First-principles data

We ran optB86b-vdW on NiAs-type ZrTe and found that its electronic DOS in a window of about ±0.2 eV centered on the Fermi energy is 0.343 states/eV per atom and its ΔE relative to Pnma is 27.61 meV/atom. We ran PBE+D3(BJ) on SbSeI [Pnma] and found that its maximum first-shell bond length around iodine is 3.153 Å. In experiments on MoB2 (P6/mmm), the volume is 8.36 Å³/atom (diffraction). We ran PBEsol on α-MoB<sub>2</sub> [P6/mmm] and found that its V/N is 8.6 Å3/atom. When CoPdGe<sub>2</sub> [Pmn2<sub>1</sub>] is calculated with PBE, the electronic DOS in a window of about ±0.2 eV centered on the Fermi energy is 0.467 states/eV per atom. We ran PET-MAD-S 1.6 (machine-learned potential) on ordered Sc<sub>0.5</sub>In<sub>0.5</sub>N [C2/m] (applied [100]–[010] shear of +1.12%) and found that its strain-induced change in total energy is 0.417 meV/atom and its tangential stress is 1.063 GPa. We ran r²SCAN on GaInSe<sub>3</sub> [R-3] and found that its V/N is 23.6 Å3/atom. We ran r2SCAN+rVV10 on monoclinic ordered PbS<sub>0.25</sub>Se<sub>0.25</sub>Te<sub>0.5</sub> [#6] (remark: doubtful) and found that its electron band mass is 0.21 m_0. When Gd2SiCrO8 [I-4] (on the lattice of Gd2SiMoO8) is calculated with PBEsol, the largest single-site spin moment (m<sub>max</sub>) is 6.783 μ_B. When InAlSb2 [Cm] (+0.75% biaxial strain in the (010) plane) is calculated with PBEsol, the lattice constant a is 16.75 Å, the unit-cell parameter b is 4.450 Å, the unit-cell parameter c is 10.75 Å, the ρ is 4.979 g/cc, the average nearest-neighbour interatomic distance is 2.715 Å and the shortest center-to-vertex distance in the Al coordination polyhedron is 2.658 Å. Experimentally, TiO2 (anatase, I41/amd) has a smallest direct gap of 3.5 eV. When TiO<sub>2</sub>(B) is calculated with PBEsol, the computed min. direct gap is 2.898 eV. We ran LDA on SnTiS<sub>4</sub> [P-3m1] (using the HfSnS<sub>4</sub> cell parameters) and found that its hole conductivity effective mass (directional harmonic mean) is 0.832 m_0. When ordered Hg<sub>0.5</sub>Zn<sub>0.5</sub>Se [P3m1] is calculated with Stillinger-Weber (force field), the V/N is 25.3 Å3/atom. When MnFeP2S6 [C2] is calculated with optB88-vdW, the electronic DOS in a window of about ±0.2 eV centered on the Fermi energy is 0.691 states/eV per atom, the degree of spin polarisation around E<sub>F</sub> is -7.73 % and the largest single-site spin moment (m<sub>max</sub>) is 4.063 μ_B. We ran r²SCAN on V<sub>4</sub>ZrN<sub>5</sub> [Immm] and found that its V/N is 9.4 Å3/atom. We ran r²SCAN on InAl<sub>3</sub>AsBi<sub>3</sub> [Cm] (biaxially strained by +2.4% in the (001) plane) and found that its V/N is 31.8 Å3/atom. We ran LDA on a freestanding sheet of PbSe (uniaxial ΔL/L<sub>0</sub> = -1% along the in-plane direction orthogonal to a shortest lattice vector) and found that its hole conductivity effective mass (directional harmonic mean) is 0.111 m_0.